Simulation summary

Experimentally, MnTe2 (Pa-3) has a density of 6.15 g/cm³ (from lattice constant). PBE gives MnTe2 in Fd-3m a density of 6.324 g/cm³, a mean distance to the nearest neighbour of 2.690 Å, a lattice constant a of 10.92 Å and a mean distance from the Te site to its 3 nearest neighbours of 2.690 Å. PBE gives Ge5Si3 in Cm (-4.5% biaxial strain in the (001) plane, other dimensions held) a mean distance to the nearest neighbour of 2.352 Å, a shortest distance from Ge to its first shell of neighbours of 2.352 Å and a longest distance from Ge to its first shell of neighbours of 2.426 Å. MACE-MPA-0 (machine-learned potential) gives Ge3Sn in C2/m a volume of 26.4 Å³/atom. PET-OMat-S+D3(BJ) (machine-learned potential) predicts that GaB3N3P in Pmm2 has a lowest optical phonon at the zone centre (negative if imaginary) of -41.63 cm⁻¹. HSE06@PBE gives RbNaHI in P4mm a computed band gap of 4.26 eV. PBE+D3(BJ) gives NbWS4 in P-6m2 (+4.5% equibiaxial strain in (0001), other strain components zero) a lowest optical phonon at the zone centre (negative if imaginary) of 22.48 cm⁻¹. Experiment gives LaZn2 (Imma) a formation enthalpy of -101 kJ/mol, or -0.349 eV per atom (give or take 0.061, at 298 K, by solution calorimetry in tin). PBEsol predicts that LaZn2 in Imma has an energy of formation of -0.35 eV/atom. TPSS gives ZrBr4 in P2/c a computed smallest direct gap of 2.918 eV. r²SCAN predicts that Fe3Pb in Fm-3m (remark: without LO-TO splitting) has a top optical phonon of 222 cm-1. PBEsol gives In4AlP5 in Imm2 (at 8 GPa) a volume of 22.4 Å³/atom. PBEsol predicts that cristobalite-type BPO4 in I-4 (remark: doubtful) has a hole mass (harmonic mean over directions) of 2.268 m_e. PBE+D3(BJ) gives CaH2O2 in P-3m1 (+4.5% equibiaxial strain in (0001), other strain components zero) an energy relative to the unstrained cell of 15.96 meV/atom and a mean in-plane stress, positive in tension of 5.375 GPa. PW91 predicts that a two-dimensional (2D) nanosheet of TaNbS2Te2 has a density of states within about 0.2 eV of the Fermi level of 0.835 states/eV per atom. HSE06@PBE predicts that SnSiO4 in Cmmm (-1.6% biaxial strain in the (100) plane) has a computed band gap of 3.93 eV. PBEsol predicts that SnGeSi2O8 in P2/m ((001) biaxial strain, ε = +1.5%) has a hole mass (harmonic mean over directions) of 1.346 m_e, an energy relative to the unstrained cell of 5.013 meV/atom and a mean in-plane stress, positive in tension of 5.939 GPa. When SiO2 (amorphous) is measured, the electron mass is 0.5 m_e (film, tunnelling effective mass, thermally grown thin oxide, Fowler-Nordheim tunnelling). r²SCAN predicts that SiO2 in I4/mmm has a mean electron mass of 0.61 m_e.